First-principles data

gallium telluride (Ga$_{7}$Te$_{10}$) (space group R32, no. 155); DFT-HSE06; theoretical minimum direct band gap: 1.62 eV
iridarsenite (IrAs$_{2}$); DFT-HSE06; theoretical minimum direct band gap: 1.58 eV
Hg2CdZnS4 (space group I-4); DFT-HSE06; theoretical minimum direct band gap: 1.45 eV
YPO4 (space group P21/c); DFT-r2SCAN; theoretical minimum direct band gap: 6.41 eV [lab value: YPO4 (I41/amd): optical gap 8.55 eV (powder, 7 K, exciton peak in VUV luminescence excitation spectrum)]
lithium nitrate (space group R-3c); DFT-HSE06; theoretical minimum direct band gap: 5.48 eV
lithium copper fluoride (Li$_{3}$CuF$_{6}$) (space group R$\bar{3}$, no. 148); DFT-HSE06; theoretical minimum direct band gap: 4.11 eV
magnesium zinc oxide (Mg$_{2}$ZnO$_{3}$) (space group P$\bar{3}$m1, no. 164); DFT-HSE06; theoretical minimum direct band gap: 5.11 eV
GaInAg$_{2}$Te$_{2}$Se$_{2}$ (space group C2, no. 5); DFT-HSE06; theoretical minimum direct band gap: 1.15 eV